Q: What does r²SCAN give for GdAsO$_{4}$ (I4$_{1}$/amd)?
A: The V/N is 13.6 A^3/atom.

Q: What does HSE06 give for Cs$_{2}$AuInBr$_{6}$ (I4/mmm)?
A: The calculated band-gap energy is 1.17 eV.

Task: estimate the r²SCAN result for LiMn$_{2}$NSe (P4/mmm).
Answer: density ρ 5.03 g/cm3, ΔE vs. competing phases 120 meV per atom and cohesion energy 3.86 eV per atom

Q: What does DFT (HSE06) give for Mg2VO3 (C2/m) (start: HSE06)?
A: The HSE06 starting-point band gap for G0W0 is 3.37 eV.

Task: estimate the r²SCAN result for CrFeRhGe (I-4m2).
Answer: calculated band-gap energy 0.00 eV

Task: estimate the r²SCAN+rVV10 result for Lu$_{2}$Te$_{3}$ (Fddd).
Answer: ΔE$_{f}$ -1.55 eV per atom

Q: What does PBEsol give for Ba2EuO3 (Cmcm)?
A: The ΔE(f → empty bands) in the Hubbard-I limit is 1.1 eV.

Q: What does PBE give for CdZn$_{3}$BeS$_{5}$ (P1)?
A: The V/N is 19.9 A^3/atom.

Task: estimate the r²SCAN result for LuAcWO$_{6}$ (P-6c2).
Answer: modulus of elasticity in shear 44 GPa and Young's modulus E 117 GPa

In experiments on ErGa3 (Pm-3m), the formation enthalpy is -206.4 kJ/mol, or -0.5348 eV/atom (high-temperature direct synthesis calorimetry).
Q: What does PBE give for ErGa$_{3}$ (Pm-3m)?
A: The ΔE$_{f}$ is -0.51 eV per atom.

Measurements on Mg2SiO4 (forsterite, Pnma) find a formation enthalpy of -2175.7 kJ/mol (298 K).
Q: What does r²SCAN+U give for Mg2SiO4 (Fddd)?
A: The ΔE$_{f}$ is -3.07 eV per atom.

Task: estimate the r²SCAN result for Gd4Cd2As5 (P-3m1).
Answer: density ρ 7.52 g/cm3, ΔE vs. competing phases 52 meV per atom, cohesion energy 4.22 eV per atom and DOS(E$_{F}$) 0.23 per eV per atom